First-principles data

Task: estimate the r²SCAN+rVV10 result for Ca2PdH5 [Cmmm].
Answer: ΔEf -0.61 eV per atom

Task: estimate the DD-RSH-CAM with spin-orbit coupling result for chalcopyrite lithium indium telluride.
Answer: computed electronic band gap 2.48 eV
In the lab, LiInTe2 (I-42d) shows a band gap of 1.5 eV (tetragonal, direct).

Q: What does DFT-r2SCAN give for Cs3AgPb9 [P-62m]?
A: The ρ is 6.84 g cm⁻³, the signed distance to the hull of all other phases (positive above) is 77 meV/atom, the cohesion energy is 2.50 eV per atom and the total density of states (TDOS) at EF is 0.15 per eV per atom.

Q: What does DFT-r2SCAN give for NaCa3SbO6 [C2/c]?
A: The ρ is 4.06 g cm⁻³, the signed distance to the hull of all other phases (positive above) is 65 meV/atom and the cohesion energy is 4.99 eV per atom.

Q: What does anisotropic Eliashberg theory in PBEsol give for LaAl3 [Pm-3m]?
A: The critical temperature within the anisotropic Migdal–Eliashberg formalism is 0.8 K.

Q: What does DFT-PBE give for LaAg4In [F-43m]?
A: The net magnetic moment μ is 0.00 μB/atom.

Q: What does DFT-HSE06 give for Rb2CuRhCl6 [P-3m1]?
A: The computed Eg (direct) is 1.81 eV.

Task: estimate the Boltzmann equation in PET-MAD, on a structure that the potential relaxed and DFT didn't result for aluminum tantalate (AlTaO4) [I4_1md] (temperature: 300).
Answer: average κL at room temperature (MLIP, BTE) 11.69 W m-1 K-1, maximum directional lattice thermal conductivity κ_lat at room temperature (BTE with MLIP force constants) 12.31 W m-1 K-1, lattice contribution to the thermal conductivity at room temperature, minimized over direction (Boltzmann equation, ML interatomic potential) 11.37 W m-1 K-1, ratio of largest to smallest principal lattice thermal conductivity at room temperature from the phonon Boltzmann equation with a machine-learnt potential 1.08, mean phonon thermal conductivity κph at room temperature for isotopically pure material (Boltzmann transport, machine-learned force field) 11.69 W m-1 K-1 and average phonon linewidth-to-frequency ratio at room temperature from the Boltzmann transport equation with a machine-learned interatomic potential 1.8 %
When AlTaO4 (C2/m) is measured, the thermal conductivity is 3.9 W/(m K) (polycrystal, 94.5% dense, 298 K, laser flash with DSC heat capacity).

Q: What does DFT-PBEsol give for Ni4Be3Si3 [Pm]?
A: The net magnetic moment μ is 0.00 μB/atom.

Q: What does DFT-r2SCAN give for Ba(N3)I [P4/nmm]?
A: The highest Γ-point phonon frequency without LO–TO splitting is 2212 cm⁻¹, the Raman shift of the strongest line from 120 to 400 cm⁻¹ is 173 cm⁻¹, the differential Raman cross-section per unit volume of the most intense peak between 120 and 400 cm⁻¹ is 134.4 10⁻⁹ per cm and steradian, the total Raman scattering efficiency in the 120–400 cm⁻¹ range (excluding LO modes) is 134.4 10⁻⁹ per cm and steradian and the peak area of the strongest Raman mode in the 120–400 cm⁻¹ region normalized to the area of the entire spectrum is 16 %.

Q: What does r²SCAN+rVV10 give for TaTlP2 [I4/mcm]?
A: The net magnetic moment μ is 0.00 μB/atom.

Q: What does DFT-PBEsol give for Li2CaSiO4 [Pc]?
A: The net magnetic moment μ is 0.00 μB/atom.

Task: estimate the DFT-r2SCAN result for Ti3Fe3CoAl [Pmm2] (remark: the magnetic order is undecided).
Answer: largest atomic magnetic moment 0.40 μB, magnetic polarization J 0.01 T, unsigned degree of spin polarisation at EF 57 % and energy of the lowest non-ferromagnetic order relative to the ferromagnetic state 2 meV per magnetic atom

Task: estimate the DFT-HSE06 result for monocalcium aluminate (CaAl2O4) [P2_1/c].
Answer: εs 10.3

Q: What does the Bethe-Salpeter equation (on r²SCAN's bands) give for TlInSiF6 [P3m1]?
A: The S1 exciton binding energy (BSE) is 0.939 eV, the energy offset ΔE of the lowest optically bright exciton from the lowest singlet state is 0.000 meV, the energy of the first non-dark singlet exciton relative to the lowest singlet is 0.000 meV, the total oscillator strength of the lowest bright exciton is 3.18 per nm³, the first bright exciton's oscillator strength in its most strongly absorbed polarisation is 9.5 per nm³ and the singlet–triplet exchange splitting of the lowest exciton is 1531.3 meV.

Q: What does DFT-HSE06 give for scheelite-type calcium tungstate?
A: The computed electronic band gap is 5.83 eV.

Q: What does r²SCAN, of the electrons alone, at long wavelengths give for Na2CO3 [C2]?
A: The RI is 1.506 and the birefringence is 0.142.
Measurements on Na2CO3 (C2/m) find a refractive index of 1.535 (powder).

Task: estimate the DFT-PBEsol result for Zr2B2S [R-3m].
Answer: ρ(300 K) 18.7 μΩ cm

Q: What does DFT-PBEsol give for LaBeB3O7 [Pc]?
A: The ρ is 4.81 g cm⁻³.

Q: What does DFT-r2SCAN give for Ti2PTe2 [R-3m]?
A: The computed electronic band gap is 0.00 eV.
In the lab, it shows a band gap of 0 eV (rhombohedral tetradymite type, metallic, no gap).

Q: What does DFT-r2SCAN give for γ-magnesium silver antimonide?
A: The ρ is 5.71 g cm⁻³, the signed distance to the hull of all other phases (positive above) is 35 meV/atom and the cohesion energy is 2.63 eV per atom.

Q: What does vdW-DF3-opt2 give for Ta3Se2 [I4/mmm]?
A: The ρ is 12.05 g cm⁻³, the signed distance to the hull of all other phases (positive above) is 30 meV/atom and the total density of states (TDOS) at EF is 0.43 per eV per atom.

Task: estimate the r²SCAN, of the electrons alone, at long wavelengths result for NaTlBr4 [I-42m].
Answer: birefringence 0.027 and RI 1.850

Q: What does DFT-PBE give for Ta3Be2 [P4/mbm]?
A: The cell volume per atom is 14.2 A^3/atom.

Task: estimate the rev-vdW-DF2 result for LiZnN [P42/mmc].
Answer: net magnetic moment μ 0.00 μB/atom

Task: estimate the DFT-r2SCAN result for NaLiZnSe2 [I-4m2].
Answer: net magnetic moment μ 0.00 μB/atom

Q: What does DFT-r2SCAN give for potassium orthogermanate (K4GeO4) [I-42m]?
A: The net magnetic moment μ is 0.00 μB/atom.

Q: What does DFT-r2SCAN give for BiGaO3 [Pm]?
A: The signed distance to the hull of all other phases (positive above) is 28 meV/atom.

Task: estimate the DFT-r2SCAN result for lithium sulfide (Li2S) [Pnma].
Answer: ρ 1.77 g cm⁻³, signed distance to the hull of all other phases (positive above) 60 meV/atom and cohesion energy 3.49 eV per atom
Experiment gives Li2S (Fm-3m) a density of 1.66 g/cm³ (given as specific gravity) and a cohesive energy of 247.9 kcal/mol (experimental atomization energy per formula unit).

Task: estimate the PBEsol with the coupling to phonons result for KHg2 [Imma].
Answer: Sommerfeld constant γ 7.25 mJ/(mol K²)

Task: estimate the a calculation of effective masses (r²SCAN on HSE06+D3's structure, without spin-orbit coupling) result for 3R-zirconium dichloride [R3m].
Answer: mean hole effective mass mh* 0.68 m0, electron effective mass for density of states calculations 2.52 m0, minimum directional electron effective mass 0.75 m0, heaviest principal electron mass 0.85 m0, splitting between the lowest and next conduction bands at the conduction band minimum 1.17 eV and hole density-of-states effective mass 3.30 m0

Q: What does r²SCAN+rVV10 give for GaSn2Br5 [P2_1/c]?
A: The ΔEf is -0.72 eV per atom.